Calculations on monoclinic BiSBr (bismuth thiobromide) (space group No. 11) ((100) in-plane biaxial strain of -1.6%) with r2SCAN+D4+SOC yield an average volume per atom of 30.5 Å³/atom. Measurements on unstrained BiSBr (Pnma) find a volume of 26.00 Å³/atom (diffraction). With Hartree-Fock, we obtain for tetragonal TlCu$_2$BSe$_4$ (space group No. 82) (remark: doubtful: it relaxed to a cell whose proportions differ from the given one's by over 8%) an average volume per atom of 23.8 Å³/atom. Calculations on orthorhombic WTa (space group No. 65) with LDA yield an average volume per atom of 16.1 Å³/atom. With HSE06, we obtain for orthorhombic Mo$_3$Nb$_2$Ta (space group No. 38) an average volume per atom of 16.5 Å³/atom.